Simulation summary

| Crystal | Space group | Case | Functional | Remark | Result | experiment |
|---|---|---|---|---|---|---|
| AlSb | F-43m | +0.8% biaxial strain in the (110) plane | r²SCAN | - | lowest zone-center optical phonon frequency (negative if imaginary) 309.8 cm⁻¹; average lattice thermal conductivity at room temperature 64.05 W m-1 K-1; average lattice thermal conductivity of the isotopically pure crystal at room temperature 68.47 W m-1 K-1 | unstrained AlSb (F-43m): thermal conductivity = 56 W/(m K) (300 K) |
| OF2 | I41/amd | - | r2SCAN+D3(BJ) | - | lowest zone-center optical phonon frequency (negative if imaginary) 11.62 cm⁻¹ | - |
| MgSiO3 | Ibam | - | GGA-PBEsol | - | lowest zone-center optical phonon frequency (negative if imaginary) 18.19 cm⁻¹; mean electronic dielectric constant ε∞ 2.407; static refractive index n(0) averaged over directions 1.551 | MgSiO3 (Pbca): electronic permittivity = 2.66 (along c, 60 K, polarised infrared reflectance); MgSiO3 (clinoenstatite, P21/c): refractive index = 1.66 (at 589 nm) |
| In2GaAlAs4 | P-4m2 | on the lattice of In2GaAlSb4 | r²SCAN | - | lowest zone-center optical phonon frequency (negative if imaginary) 49.75 cm⁻¹ | - |
| hexagonal BaCdPb | P63/mmc | - | WC | doubtful: it relaxed to a cell whose proportions differ from the given one's by over 8% | lowest zone-center optical phonon frequency (negative if imaginary) -55.47 cm⁻¹ | - |
| vacancy-ordered double perovskite Cs2ZrBr6 | Fm-3m | - | GGA-PBEsol | - | lowest zone-center optical phonon frequency (negative if imaginary) 28.52 cm⁻¹; mean electronic dielectric constant ε∞ 3.642; static refractive index n(0) averaged over directions 1.908; birefringence n∥ − n⊥ relative to the optic axis 0.000 | - |
| cubic HfAg2In | F-43m | - | PET-OMAD-S (machine-learned potential) | - | lowest zone-center optical phonon frequency (negative if imaginary) 97.34 cm⁻¹ | - |
| L12 FePd3 | Pm-3m | pressurized to 10 GPa | r²SCAN | - | lowest zone-center optical phonon frequency (negative if imaginary) 146.6 cm⁻¹ | - |
| tetragonal HfPd6Zn | P4/mmm | +1.5% (001) biaxial strain | HSE06 | - | lowest zone-center optical phonon frequency (negative if imaginary) 96.59 cm⁻¹ | - |
| delafossite CuAlO2 | R-3m | +1% (10-10) biaxial strain | PET-OMat-S (machine-learned potential) | - | lowest zone-center optical phonon frequency (negative if imaginary) 148.7 cm⁻¹; average lattice thermal conductivity at room temperature 43.71 W m-1 K-1; lattice thermal conductivity perpendicular to the c axis at room temperature 37.67 W m-1 K-1; phonon thermal conductivity along the c-axis at room temperature 55.81 W m-1 K-1; average lattice thermal conductivity of the isotopically pure crystal at room temperature 44.20 W m-1 K-1 | unstrained CuAlO2 (delafossite, R-3m): thermal conductivity = 3.5 W/(m K) (298 K, bulk material), thermal conductivity = 3.5 W/(m K) (298 K) |
| InAsS | P21/m | - | BEEF-vdW | - | lowest zone-center optical phonon frequency (negative if imaginary) 43.73 cm⁻¹ | - |
| tetragonal CO2 | P42/mnm | pressurized to 6 GPa | LDA | - | lowest zone-center optical phonon frequency (negative if imaginary) 170.7 cm⁻¹ | - |
| ZrCrN | P4/nmm | - | r²SCAN | doubtful | lowest zone-center optical phonon frequency (negative if imaginary) 109.3 cm⁻¹ | - |
| TaNb | Fd-3m | - | GGA-PBEsol | - | lowest zone-center optical phonon frequency (negative if imaginary) 145.6 cm⁻¹ | - |
| Sr2Zn2In2Al3Ga | C2 | - | GGA-PBEsol | - | lowest zone-center optical phonon frequency (negative if imaginary) 65.60 cm⁻¹ | - |
| cubic Pt7Ni | Fm-3m | - | r²SCAN | - | lowest zone-center optical phonon frequency (negative if imaginary) 76.69 cm⁻¹ | - |
| TaAsO5 | P4/nmm | - | r²SCAN | - | lowest zone-center optical phonon frequency (negative if imaginary) -75.49 cm⁻¹; mean electronic dielectric constant ε∞ 3.967; static refractive index n(0) averaged over directions 1.992; birefringence n∥ − n⊥ relative to the optic axis 0.034 | - |
| cubic ZrNbV4 | F-43m | - | MACE-MPA-0 (machine-learned potential) | - | lowest zone-center optical phonon frequency (negative if imaginary) 121.6 cm⁻¹ | - |
| rhombohedral AgInGe2O6 | R3 | - | GGA-PBEsol | - | lowest zone-center optical phonon frequency (negative if imaginary) 100.0 cm⁻¹ | - |
| CuAl2-type In2Cu | - | - | GGA-PBEsol | - | lowest zone-center optical phonon frequency (negative if imaginary) 72.74 cm⁻¹ | - |
| rhombohedral Nb2AuC | R-3m | (10-10)-plane biaxial strain: +1.5%, cell clamped out of plane | HSE06 | - | lowest zone-center optical phonon frequency (negative if imaginary) 68.99 cm⁻¹ | - |
| SrSiO3 | R-3 | - | LDA | - | lowest zone-center optical phonon frequency (negative if imaginary) 149.7 cm⁻¹ | - |
| tetragonal MnZnGe | P4/nmm | - | HSE06 | not the ground state | lowest zone-center optical phonon frequency (negative if imaginary) 68.30 cm⁻¹ | - |
| tetradymite (Te2Bi2S) | R-3m | - | rVV10 | - | lowest zone-center optical phonon frequency (negative if imaginary) 35.46 cm⁻¹; average lattice thermal conductivity at room temperature 1.812 W m-1 K-1; lattice thermal conductivity perpendicular to the c axis at room temperature 2.266 W m-1 K-1; phonon thermal conductivity along the c-axis at room temperature 0.905 W m-1 K-1; average lattice thermal conductivity of the isotopically pure crystal at room temperature 1.819 W m-1 K-1 | - |